1T-hafnium diselenide (space group #164) was studied in r²SCAN, where its calculated minimum direct band gap equals 1.699 eV. Measurements on it find a smallest direct gap of 2.02 eV (1T, reflectivity).
A 2D slab of Zr3TiSe8 (space group #25) (2L) was studied in r²SCAN+D3(BJ) (remark: doubtful), where its ionization energy equals 6.11 eV.
Ca12BiP2Sb3O3 (space group #42) was studied in GGA-PBEsol, where its atomic volume equals 23.8 Å3/atom.
Ca3Ag3P2As (space group P-62m) was studied in GGA-PBEsol, where its minimum optical phonon frequency ω_min at the Γ point (imaginary modes negative) equals 82.65 cm^-1.